Computed values

Task: estimate the r2SCAN+D3(BJ)-ATM result for Ga2Se5 (space group I4/m).
Answer: volume 25 Å³ per atom

Task: estimate the PET-OMat-S (machine-learned potential) result for V5Al (space group P4/mmm).
Answer: volume 14 Å³ per atom

Task: estimate the vdW-DF2 result for Cd2Sn3O8 (space group C2/m) (at 3 GPa).
Answer: volume 15 Å³ per atom

Task: estimate the PET-MAD-S 1.6 (machine-learned potential) result for Mg2Cd2HgTe5 (space group R3m) (at 1.5 GPa).
Answer: volume 33 Å³ per atom

Q: What does HSE12s give for SrRh2P2 (space group P3221)?
A: The volume is 18 Å³ per atom.

Task: estimate the HSE06 result for Ta7Cr (space group Cmmm).
Answer: volume 17 Å³ per atom

Task: estimate the r2SCAN result for Cd3Zn5O8 (space group P3m1).
Answer: volume 13 Å³ per atom

Task: estimate the TPSS result for NbMoCN (space group R3m).
Answer: volume 11 Å³ per atom

Task: estimate the r2SCAN result for Na2RuClBr5 (space group I4mm).
Answer: volume 31 Å³ per atom

In the lab, unstrained Ca5B3O9F (Cm) shows a volume of 12.59 Å³/atom (diffraction).
Task: estimate the PBEsol result for Ca5B3O9F (space group Cm) (-0.75% uniaxial strain along [010]).
Answer: volume 12 Å³ per atom

Task: estimate the r2SCAN result for BaPtGa (space group P-6m2).
Answer: volume 27 Å³ per atom

Task: estimate the Stillinger-Weber (force field) result for Cd4SSeTe2 (space group P-42m).
Answer: volume 30 Å³ per atom